DFT results

Hf4Ta3 (Imm2)
functional: LDA
heat of formation: 0.18 eV/atom

O6Se2TiZr3 (Pm), under 6 GPa
functional: LDA
calculated energy band gap: 0.78 eV

Cl4F2Zr3, two-dimensional crystal, in-plane uniaxial ε = -0.75%, ⊥ shortest lattice translation
functional: HSE06@PBE
ionization potential: 4.14 eV

N2OZr2 (I4/mmm)
functional: vdW-DF
mean atomic volume: 18.5 Å3/atom

BrI5K2Si (I4mm)
functional: r2SCAN
lowest q = 0 optical phonon frequency ν_opt (minus sign if imaginary): -31.73 cm^-1

Na2Te4Zn3 (P-43m)
functional: PET-OMAD-S (machine-learned potential)
heat of formation: -0.41 eV/atom

CuCrO3 (Cc)
functional: PBE+U
mean atomic volume: 10.8 Å3/atom

Hg2SeTe (R3m)
functional: Stillinger-Weber (force field)
mean atomic volume: 30.8 Å3/atom

Ag
functional: WC
mean atomic volume: 16.7 Å3/atom
experiment: volume = 16.87 Å³/atom (diffraction)

MgO (P42/mnm)
functional: r2SCAN
crystallographic density D_x: 2.722 g/cc
average nearest-neighbor distance: 1.949 Å
a-axis lattice constant: 5.490 Å
cell length c: 3.263 Å
⟨d_NN⟩ (Mg site, 4-fold coordination): 1.970 Å
experiment: MgO (periclase, Fm-3m): density = 3.56 g/cm³ (listed as specific gravity)

FeNi3Pt3Ti (P-4m2)
functional: EAM (force field)
lowest q = 0 optical phonon frequency ν_opt (minus sign if imaginary): 90.61 cm^-1

GeO6Si2 (C222), +2.25% (001) biaxial strain
functional: SevenNet-l3i5 (machine-learned potential)
mean atomic volume: 15.1 Å3/atom

AlLu2O6Sc (I4/m), under 4 GPa
functional: mBJ
remark: doubtful
hole effective mass m_h* harmonically averaged over directions: 1.545 m_e

BiCs4H12Ta (P-3m1)
functional: PBEsol
mean atomic volume: 18.1 Å3/atom

YH3 (Fm-3m), +2.4% biaxial strain in the (001) plane, other dimensions held
functional: PBEsol
calculated energy band gap: 0.00 eV
experiment: unstrained YH3 (hexagonal, P-3c1): optical gap = 2.63 eV

Ru2AsSi (Fm-3m)
functional: SevenNet-l3i5 (machine-learned potential)
heat of formation: -0.22 eV/atom